Simulation summary

NaBiF₂Br₂ [P4mm], neutral Br_Na defect, (001)-oriented, in-plane biaxial strain of +2%, supercell size 24 atoms by LDA => total spin moment per cell 2 μ_B, maximum site-projected spin moment 1.029 μ_B
orthorhombic tantalum nickel selenide by PBE+D3(BJ) => average volume per atom 21.2 Å³/atom
MgCdSn2O6 [R3] by LDA => theoretical largest gap near EF 1.680 eV, theoretical energy gap between occupied and unoccupied states 1.680 eV
Y₂ScInN₄ [I4̄m2], (100) surface plane, t_film = 7.2 Å by r2SCAN => theoretical band gap 1.47 eV
PtAl [P4/mmm], (101) surface, 12.8 Å film by PBEsol (remark: doubtful: it includes the strain energy of another functional's geometry) => E_surf 1.26 J m-2
α-lithium aluminum oxide [R3̄m], (112̄0) surface plane, t_film = 4.2 Å by PBEsol => E_surf 2.36 J m-2
zinc telluride [F4̄3m], (110) surface plane, t_film = 8.7 Å by RPBE+D3(BJ) => theoretical minimum direct band gap 1.865 eV; vs expt.: bulk ZnTe (F-43m): band gap = 2.26 eV
MgCdZn2S4 [R3m], (11-20) surface, 7.8 Å film by PET-OMAD-S (machine-learned potential) => E_surf 0.43 J m-2
LaFePtSi₂ [I4̄m2], (100) surface plane, t_film = 4.1 Å by PBE (remark: doubtful) => average nearest-neighbor distance ⟨dNN⟩ 2.374 angstrom, geometric slab thickness excluding atomic radii 2.644 angstrom, minimum atomic pair distance r_min 2.320 angstrom
HfSnS₂Se₂ [Pm], sheet, 2-layer by LDA (remark: doubtful) => vacuum work function 6.03 eV
iron [Fmmm], -1.2% biaxial strain in the (110) plane by PBE => a-axis lattice constant 3.380 angstrom, lattice constant b 3.462 angstrom, unit cell dimension c 3.636 angstrom
rhombohedral Sb [R-3m], (0001) surface, 14.7 Å film by rSCAN (remark: doubtful) => density of states N(E) averaged over approximately EF ± 0.2 eV 0.095 states/eV per atom
GaAlAs₂ [Pmc2₁], (010) surface plane, t_film = 20.8 Å by PBE0@PBE => theoretical band gap 2.50 eV
MoTe2, sheet by PBE0@PBE => CBM depth below vacuum 3.15 eV
WMoSe4 [P-6m2], N substituting for Se (next to 3 Mo), 1 in 16 by rVV10 (remark: doubtful: the moment doesn't fit the electron count, so bands are partly filled on this k-mesh) => total spin moment per cell 0.556 μ_B, maximum site-projected spin moment 0.068 μ_B
Zn₄SSeTe₂ [Cm], (010) surface plane, t_film = 8.3 Å by SevenNet-l3i5 (machine-learned potential) => E_surf 0.25 J m-2
CrVP₂ [Imm2], (010) surface plane, t_film = 9.4 Å by WC (remark: doubtful) => theoretical band gap 0.00 eV
titanium(III) chloride, Sn_Ti defect in a sheet, 1 of 8 replaced by PBE => a-axis lattice constant 6.290 angstrom, height difference Δz between the highest and lowest atoms 2.869 angstrom, average distance from the dopant site to its 6 nearest neighbors 2.762 angstrom, per-atom area change ΔA/A0 5.124 %
WGeSi [I4mm] by PW91 => density of states N(E) averaged over approximately EF ± 0.4 eV 0.208 states/eV per atom
germanium-IV, neutral Cᵢ defect, supercell size: 32 atoms, reference: pure elements by PBEsol => defect formation energy 2.89 eV
defect chalcopyrite HgIn₂Te₄, neutral Neᵢ defect, supercell size: 35 atoms, reference: pure elements by PBEsol => defect formation energy 0.97 eV
tolbachite (cupric chloride), sheet, 4-layer by PBE+D3(BJ) => magnetic moment 0.33 μB per atom
MgZnO₂ [C2/m], (010) surface plane, t_film = 4.5 Å by SevenNet-0 (machine-learned potential) => E_surf 1.91 J m-2
Ge9Si [I-4m2], P substituting for Ge (site 2 of 5), 1 in 27 by optB88-vdW (remark: doubtful: it includes the strain energy of another functional's geometry) => energy of substitution 0.59 eV
Ta₂NbC₃ [P3̄m1] by MACE-MPA-0 (machine-learned potential) => average volume per atom 11.3 Å³/atom
CdPb₂Br₆, sheet by PBEsol => ionization potential (IP) 6.82 eV
Sr₂CN₂Cl₂ [C2/m] by revPBE+D3(BJ) => theoretical band gap 4.66 eV
ZrTiPt2Te8 [P2/m] by rSCAN => density of states N(E) averaged over approximately EF ± 0.4 eV 0.367 states/eV per atom
SnS2, sheet by PBE => a-axis lattice constant 3.694 angstrom, height difference Δz between the highest and lowest atoms 2.956 angstrom
In₃GaAl₂N₆ [Cm] by MACE-MPA-0 (machine-learned potential) => average volume per atom 13.3 Å³/atom
AuCu₃Sn₄ [P3̄m1], Ge_Sn defect (next to 3 Au and 3 Cu), 25% Ge substitution by r2SCAN => density of states N(E) averaged over approximately EF ± 0.4 eV 0.319 states/eV per atom
In₃AsSb₂ [P3m1], (112̄0) surface plane, t_film = 9.0 Å by LDA (remark: doubtful: it includes the strain energy of another functional's geometry) => E_surf 0.54 J m-2